Crystal, Space group, Case, Functional, Remark, Result, observed
AlGaAsSb, No. 160, -, MACE-MPA-0 (machine-learned potential), -, mean atomic volume 26.4 A^3/atom, -
Sb₂Te₃ (antimony(III) telluride), -, 2D form, LDA, -, conduction-band effective mass 0.10 m₀, -
B1 manganese(II) oxide, -, -, MACE-MPA-0 (machine-learned potential), not the ground state, VRH shear modulus G 65.48 GPa; aggregate Young's modulus Y (VRH) 175.2 GPa; elastic constant C11 236.7 GPa; elastic constant C12 151.3 GPa; elastic constant C44 87.26 GPa; νH 0.338, "shear modulus 68.7 GPa (manganosite, 298 K), Young's modulus 176 GPa (polycrystal, 298 K), C11 223 GPa, C12 109.9 GPa, C44 79 GPa, Poisson's ratio 0.302 (rock salt, single crystal, 280 K, Hill average from single-crystal constants, ultrasonic pulse)"
W (tungsten), No. 229, -, revPBE, -, bulk modulus 298 GPa, bulk modulus 311 GPa (293 K)
Na7LiB4O10, P1, -, PBE, -, cell length a 6.437 Å; unit-cell edge length b 6.524 Å; lattice constant c 6.710 Å; density ρ 2.421 g/cc; average distance from each atom to its closest neighbor 1.708 Å; minimum distance from Li to its nearest neighbors 2.015 Å, -
PdNi₂TaTi₂Ge₃, No. 38, +0.75% biaxial strain in the (001) plane, vdW-DF, "doubtful: the average over energy may be far from the value at the Fermi level itself, and can even change the other way", DOS within ~0.2 eV of EF 0.604 states/eV per atom, -
MoTi₂NbN₄, No. 123, on the lattice of HfTi2MoN4, PBEsol, -, DOS within ~0.2 eV of EF 0.555 states/eV per atom, -
Ga₃InSe₂S₂, No. 156, -, TPSS, -, theoretical band gap 1.09 eV, -
Hf2ZrS6, -, "sheet, +2% biaxial strain in its plane", HSE06@PBE, -, theoretical lowest direct band-gap energy E_dir 2.476 eV, -
SnCdSeTe, Pm, on the lattice of SnGeSeTe, HSE06, -, theoretical band gap 0.00 eV, -
GaAu₃, No. 221, -, PBEsol, -, mean atomic volume 16.7 A^3/atom, -
Rh₂LaAs₂, No. 129, -0.75% biaxial strain in the (001) plane, r2SCAN, -, out-of-plane strain ε⊥ for the (001) orientation 0.839 %, -